Calculated properties

Task: estimate the DFT (PBEsol) result for tetragonal Al2Te3 (space group I4_1md, tetragonal).
Answer: atomic volume 34.4 Å3/atom

Task: estimate the HSE06 hybrid DFT result for Mg8SeTe7 (space group Pmm2) (+3% uniaxial strain along [010]).
Answer: computed minimum direct band gap 2.961 eV, mh* (harmonic average over directions) 0.457 mₑ, strain-induced change in total energy 3.387 meV atom⁻¹ and σ (uniaxial, tension positive) 1.098 GPa

Q: What does r2SCAN meta-GGA give for Fe6Cu3PdNi2 (space group P4/mmm) (-1.5% biaxial strain in the (001) plane)?
A: The atomic volume is 11.8 Å3/atom.

Q: What does r2SCAN meta-GGA give for monoclinic K4IrS4 (space group C2/m, monoclinic) (remark: not the ground state)?
A: The min. optical phonon freq. at Γ (imag. as negative) is 64.18 cm⁻¹.

Q: What does r2SCAN meta-GGA give for VPt2Ge (space group I4/mmm) (remark: not the ground state)?
A: The computed band gap Eg is 0.00 eV.

Task: estimate the r²SCAN+SOC result for orthorhombic ordered Sc0.2In0.6Al0.2N (space group Imm2, orthorhombic) (+2% biaxial strain in the (001) plane).
Answer: strain-induced change in total energy 4.703 meV atom⁻¹ and ⟨σ∥⟩ (tension positive) 2.599 GPa

Q: What does HSE06 hybrid DFT give for trigonal Sn3SSe2Te3 (space group P3m1, trigonal) (remark: doubtful: it includes the strain energy of another functional's geometry)?
A: The formation energy is -0.19 eV/atom.

As measured, C8H5ClN4 (P-1) at ambient pressure has a volume of 11.48 Å³/atom (187 K, diffraction).
Task: estimate the vdW-DF3-opt2 result for triclinic C8H5ClN4 (space group P-1, triclinic) (at 4.5 GPa) (remark: doubtful: the cell isn't fully relaxed).
Answer: atomic volume 8.8 Å3/atom

Q: What does PBEsol+DMFT give for Mn3Fe3Co2Pt2 (space group P4mm)?
A: The largest screened d-shell local moment in the paramagnetic phase is 3.494 μB and the largest instantaneous d-shell magnetic moment is 3.670 μB.

Task: estimate the DFT-LDA result for monoclinic ordered Mo0.5W0.5Pt2Si3 (space group Pm, monoclinic) (-3% biaxial strain in the (001) plane).
Answer: computed band gap Eg 0.00 eV

Q: What does DFT (PBEsol) give for MnCdGe2As4 (space group I-4)?
A: The computed band gap Eg is 0.00 eV.

Task: estimate the r²SCAN+SOC result for rhombohedral Nb2V2C3N (space group R-3m, rhombohedral).
Answer: computed band gap Eg 0.00 eV

When MnAlGe (P4/nmm) is measured, the saturation moment per atom is 0.567 μB (Cu2Sb type, spontaneous moment).
Task: estimate the TM result for Cu2Sb-type MnAlGe (space group P4/nmm).
Answer: magnetic moment per atom 0.61 μ_B/atom

Q: What does r2SCAN meta-GGA give for Zr8Fe2InGa5 (space group I4/mmm)?
A: The DOS near EF (about ±0.4 eV) is 0.632 states/eV per atom.

Q: What does MACE-MPA-0 (machine-learned potential) give for monoclinic HfZr2CrN4 (space group C2, monoclinic)?
A: The shear modulus (VRH average) is 115.4 GPa, the polycrystalline Young's modulus (Hill) is 296.9 GPa, the ν (Hill average) is 0.286, the vL (polycrystal) is 6.691 km s⁻¹, the shear sound speed (polycrystalline) is 3.660 km s⁻¹ and the Debye temperature (elastic) is 541.5 K.

Measurements on C6H4BCl3N2Se (C2/m) find a = 15.302, b = 7.259, c = 10.037 Å (single crystal, single-crystal X-ray diffraction, on the paper's own axes).
Q: What does r²SCAN+D3(BJ) give for C6H4BCl3N2Se (space group C2/m)?
A: The unit-cell edge length a is 15.19 angstrom, the b-axis lattice constant is 7.212 angstrom, the unit cell dimension c is 9.993 angstrom, the ρ is 2.068 g/cm^3, the mean nearest-neighbour distance is 1.345 angstrom and the conventional-cell β is 118.2 degrees.